DFT results

ilmenite-type CaSnO3, sheared by +0.75% between the [0001] and [1-100] axes
functional: hybrid DFT (HSE06)
calculated energy band gap: 4.8 eV
measured: unstrained CaSnO3 (R-3): band gap = 4.4 eV (powder, optical absorption)

VGeO4 (space group I-4)
functional: DFT (LDA)
calculated energy band gap: 0.0 eV

Hf2TaVGe2 (space group Immm)
functional: DFT (r2SCAN)
calculated energy band gap: 0.0 eV

C6H2B2Cl2O4 (space group P-1)
functional: DD-RSH-CAM
calculated energy band gap: 6.3 eV

C8H9NOS (space group P-1), at 1.5 GPa
functional: rVV10
calculated energy band gap: 3.2 eV

CaTaNO2 (space group I4/mcm)
functional: LAK
calculated energy band gap: 1.8 eV
measured: CaTaNO2 (orthorhombic perovskite, Pnma): band gap = 2.4 eV (powder, diffuse reflectance)

Ca2CdO3 (space group P-3m1)
functional: DFT (r2SCAN)
calculated energy band gap: 2.9 eV

TiNb2Mn3 (space group P4/mmm), +3.6% [001] uniaxial strain, lateral dimensions fixed
functional: PBEsol+DMFT
calculated energy band gap: 0.0 eV